First-principles data

At the DFT (PBE) level, NbTiHf2N4 [Pmn21, #31] ((001) biaxial strain, ε = +1%) shows a unit cell dimension a of 3.093 angstrom, a b-axis lattice constant of 10.93 angstrom, a c of 5.265 angstrom, a ρ_calc of 10.33 g/cm³, an avg. NN distance r_NN of 2.202 angstrom and a minimum distance from Ti to its nearest neighbors of 2.188 angstrom. According to PBE+U, CrCdNa2F7 [Ima2, #46] has a unit cell dimension a of 11.05 angstrom, a b-axis lattice constant of 7.701 angstrom and a c of 7.769 angstrom. At the DFT (PBE) level, cubic zinc sulfide ((111) biaxial strain, ε = -2%) shows a unit cell dimension a of 5.396 angstrom, a ρ_calc of 4.123 g/cm³, an avg. NN distance r_NN of 2.332 angstrom, a minimum distance from S to its nearest neighbors of 2.332 angstrom, a longest S bond length in the first coordination shell of 2.350 angstrom and a strain perpendicular to the (111) plane of 1.245 %. When unstrained ZnS (zincblende, F-43m) is measured, a = 5.409 Å (pure end member of linear composition fit) and the density is 4.08 g/cm³ (theoretical (fully dense)). According to DFT (PBEsol), WV [Cmmm, #65] ((001) biaxial strain, ε = +1%) has a unit cell dimension a of 3.100 angstrom, a b-axis lattice constant of 4.449 angstrom, a c of 4.215 angstrom, a ρ_calc of 13.41 g/cm³, an avg. NN distance r_NN of 2.616 angstrom and a minimum distance from W to its nearest neighbors of 2.616 angstrom. According to r2SCAN meta-GGA, M'-type lutetium tantalate (+1.5% uniaxial deformation along [010]) has a unit cell dimension a of 5.054 angstrom, a b-axis lattice constant of 5.504 angstrom, a c of 5.235 angstrom, a ρ_calc of 9.623 g/cm³, an avg. NN distance r_NN of 1.971 angstrom and a minimum distance from Ta to its nearest neighbors of 1.876 angstrom. Experimentally, LuTaO4 (M'-type fergusonite, P2/a, P2/c) has a = 5.237, b = 5.424, c = 5.058 Å (ceramic, P2/a setting, powder XRD, on the paper's own axes). Experimentally, unstrained LuTaO4 (phase not stated) has a density of 9.75 g/cm³. According to DFT (PBEsol), C5Si7 [P3m1, #156] (at a pressure of 4.5 GPa) (remark: doubtful: the k-mesh, or the interpolation on it, may be too coarse) has a unit cell dimension a of 3.085 angstrom, a c of 16.57 angstrom, a ρ_calc of 3.120 g/cm³, an avg. NN distance r_NN of 1.839 angstrom, a minimum distance from Si to its nearest neighbors of 1.872 angstrom and a longest Si bond length in the first coordination shell of 1.904 angstrom. According to DFT (PBEsol), NiCo2Si6 [Immm, #71] (+1% uniaxial deformation along [001]) has a unit cell dimension a of 3.761 angstrom, a b-axis lattice constant of 5.302 angstrom, a c of 11.41 angstrom, a ρ_calc of 5.037 g/cm³, an avg. NN distance r_NN of 2.301 angstrom and a minimum distance from Ni to its nearest neighbors of 2.314 angstrom. At the DFT (PBEsol) level, CuAu-ordered Ga2PAs ((001) biaxial strain, ε = -2%) shows a unit cell dimension a of 3.844 angstrom, a c of 5.643 angstrom, a ρ_calc of 4.885 g/cm³, an avg. NN distance r_NN of 2.369 angstrom, a minimum distance from As to its nearest neighbors of 2.415 angstrom and a longest As bond length in the first coordination shell of 2.415 angstrom. At the DFT (PBEsol) level, VHfO4 [Pc, #7] ((001) biaxial strain, ε = -1%) shows a unit cell dimension a of 4.841 angstrom, a b-axis lattice constant of 4.803 angstrom, a c of 5.335 angstrom, a ρ_calc of 7.905 g/cm³, an avg. NN distance r_NN of 1.888 angstrom and a minimum distance from V to its nearest neighbors of 1.808 angstrom. At the PBE+D3(BJ) level, W4S5Se3 [P3m1] shows a unit cell dimension a of 3.197 angstrom, a c of 24.74 angstrom, a ρ_calc of 8.586 g/cm³, an avg. NN distance r_NN of 2.451 angstrom, a minimum distance from Se to its nearest neighbors of 2.520 angstrom and a longest Se bond length in the first coordination shell of 2.527 angstrom. At the DFT (PBEsol) level, SnPr2Ge2 [P4/mbm, #127] shows a unit cell dimension a of 7.388 angstrom, a c of 4.338 angstrom, a ρ_calc of 7.655 g/cm³ and an avg. NN distance r_NN of 2.797 angstrom. According to DFT (PBE), rock-salt tantalum carbide [Fm-3m, #225] (at a pressure of 5 GPa) has a unit cell dimension a of 4.452 angstrom, a ρ_calc of 14.52 g/cm³, an avg. NN distance r_NN of 2.226 angstrom, a minimum distance from C to its nearest neighbors of 2.226 angstrom, a longest C bond length in the first coordination shell of 2.226 angstrom and a relative volume variation of -1.488 %. In experiments on TaC (Fm-3m) at ambient pressure, a = 4.456 Å. In experiments on TaC (rock salt, Fm-3m) at ambient pressure, the density is 14800 kg/m³.